Q: What does PBEsol+SOC give for FeNbPdPt (space group I-4m2)?
A: The density of states within about 0.2 eV of the Fermi level is 1.129 states/eV per atom, the largest spin moment on one atom is 2.227 μB and the largest orbital moment on one atom, in size is 0.086 μB.

Task: estimate the GGA-PBEsol result for CLaN2O2Sc (space group P3m1) (remark: doubtful).
Answer: hole mass (harmonic mean over directions) 1.351 m_e

Task: estimate the r²SCAN result for Re3Ru5 (space group P-6m2).
Answer: density 15.84 g/cm³, mean distance to the nearest neighbour 2.657 Å, lattice constant a 2.730 Å, lattice constant c 17.28 Å and mean distance from the Re site to its 12 nearest neighbours 2.703 Å

Task: estimate the rVV10 result for Zr3S3Se2Te (space group Cm) (+1.5% biaxial strain in the (001) plane).
Answer: volume 26.4 Å³/atom

Task: estimate the LDA result for AlBGaInP4 (space group Pm) (under uniaxial strain of -2.4% in the [001] direction).
Answer: volume 18.5 Å³/atom

Task: estimate the GGA-PBEsol result for AuInTe4 (space group C2/m).
Answer: lattice constant a 12.90 Å, lattice constant b 4.220 Å, lattice constant c 7.281 Å, density 8.268 g/cm³, mean distance to the nearest neighbour 2.819 Å and β of the conventional cell 123.6 °

Q: What does HSE06+D3(BJ) give for tungstenite (S2W) (space group P63/mmc) (under an applied pressure of 1.5 GPa)?
A: The calculated smallest direct gap is 2.277 eV.
In the lab, S2W (P63/mmc) shows a smallest direct gap of 1.97 eV (roughly, as the A exciton's energy, at an unstated temperature, by spectroscopic ellipsometry, on exfoliated multilayer flakes).

Q: What does LDA give for Al4IrNi2Ru (space group Pmm2)?
A: The density of states within about 0.2 eV of the Fermi level is 0.423 states/eV per atom.

Q: What does LDA give for Ca2LiNRh (space group P4/mmm)?
A: The formation energy is -0.61 eV/atom.

Q: What does GGA-PBEsol give for V10InGa (space group C2/m)?
A: The density of states within about 0.4 eV of the Fermi level is 0.979 states/eV per atom, the shear modulus (Hill average) is 71.35 GPa, the Young's modulus (Hill average) is 188.9 GPa, the highest zone-centre vibration of the computed cell is 334.6 cm⁻¹, the energy of mixing from V5In and V5Ga in the Cmmm structure is 9.664 meV/atom and the Poisson's ratio (Hill average) is 0.324.

Q: What does GGA-PBEsol give for AgBaInPd (space group R3m)?
A: The resistivity times mean free path, ρλ (mean over directions) is 15.24 10⁻¹⁶ Ω m², the resistivity times mean free path, ρλ (in the basal plane) is 11.92 10⁻¹⁶ Ω m², the resistivity times mean free path, ρλ (along c) is 34.33 10⁻¹⁶ Ω m², the Poisson's ratio (Hill average) is 0.314, the longitudinal speed of sound in a polycrystal is 3.207 km/s and the transverse speed of sound in a polycrystal is 1.671 km/s.

Q: What does r²SCAN give for IrVZr (space group Imma)?
A: The density of states within about 0.2 eV of the Fermi level is 0.684 states/eV per atom, the Drude plasma energy (mean over directions) is 4.028 eV and the resistivity times mean free path, ρλ (mean over directions) is 12.54 10⁻¹⁶ Ω m².